Computed values

We ran PBE on a sheet of WMo2S4TeSe (-3% biaxial strain in its plane) (remark: doubtful) and found that its IP is 4.81 eV.
We ran PBEsol on PbZn4S5 (space group I4/mmm) and found that its formation energy is -0.43 eV/atom.
We ran SevenNet-l3i5+D3(BJ) (machine-learned potential) on CaMg2Sb2 (space group P-3m1) (lattice fixed to that of CaMg2Bi2) and found that its Hill shear modulus is 17.51 GPa, its Young's modulus (Voigt–Reuss–Hill average) is 44.76 GPa, its elastic tensor component C11 is 58.28 GPa, its elastic tensor component C12 is 25.83 GPa, its elastic tensor component C13 is 19.67 GPa and its elastic tensor component C33 is 55.86 GPa.
We ran TPSS on Sr2HfSnO6 (space group P4/m) and found that its direction-averaged hole mass mh (harmonic mean) is 1.134 mₑ.
When GeSi2O6 (space group C222) is calculated with HSE06@PBE, the theoretical band gap is 6.20 eV.
We ran LDA on CuGa5S8 (space group P-42m) and found that its direction-averaged hole mass mh (harmonic mean) is 1.244 mₑ.
When Ag8Cu7Al (space group P3m1) (+1.5% strain along the [11-20] axis, no transverse cell relaxation) is calculated with PBE, the energy relative to the unstrained structure is 1.183 meV/atom and the axial stress under uniaxial loading (tensile positive) is 1.929 GPa.
We ran PET-OMAD-S (machine-learned potential) on hexagonal chromium disilicide and found that its mean atomic volume is 11.6 Å³/atom. In the lab, it shows a volume of 12.02 Å³/atom (diffraction).